Simulation summary

VWMoSi6 (Fmm2), (100) surface, 4.5 Å thin film by PBE → mean nearest-neighbour distance 2.499 Å, distance between the top and bottom atomic planes of the slab 2.593 Å, shortest interatomic contact 2.453 Å
SnSTe (P3m1), 2D sheet, 3-layer stack by r²SCAN+rVV10 → DOS within ~0.2 eV of EF 0.246 states/eV per atom
Co2Al (P-3m1) by LDA → magnetic moment 0.7 Bohr magnetons per atom
rock salt calcium selenide by PBEsol → incompressibility 53 GPa [observed: bulk modulus = 51 GPa (equation of state)]
tetrapalladium sulfide (P-42_1c), (001) surface, 11.1 Å thin film by rev-vdW-DF2 → DOS within ~0.2 eV of EF 0.611 states/eV per atom
NaHFCl (R3m), (11-20) surface, 10.2 Å thin film by PBE0@PBE → calculated electronic band gap 6.9 eV
YAlF6 (P4/mmm) by r²SCAN → electron band mass 0.61 m0
Ca2In (Pnma), (010) surface, 8.0 Å film by r²SCAN → workfunction 3.3 eV
In3Al3SbP3As2 (Cm) by PBEsol → electron band mass 0.10 m0
Cu2HfP2 (P-3m1), (0001) surface, 12.2 Å thin film by PBEsol → DOS within ~0.2 eV of EF 0.171 states/eV per atom
willemite-II silicon nitride (I-43d), neutral Si vacancy (VSi), supercell size: 28 atoms by PBEsol (remark: doubtful) → maximum local spin moment 0.232 μ_B
VCrP2Se8 (C2) by HSE06 → calculated electronic band gap 1.0 eV
ordered Sn0.5Si0.5C (I-42d) by HSE06@PBE → calculated lowest direct band-gap energy E_dir 2.090 eV
GeGa2Te4, neutral Te vacancy (VTe) (next to 6 Ga) in a sheet, supercell size: 28 atoms by PBEsol (remark: doubtful) → workfunction 4.7 eV
ordered K0.75Na0.25 (Fm-3m) by PBE → incompressibility 7 GPa
CoAlO3 (R-3), (11-20) surface, 9.6 Å thin film by PBEsol → valence band maximum below the vacuum level 5.9 eV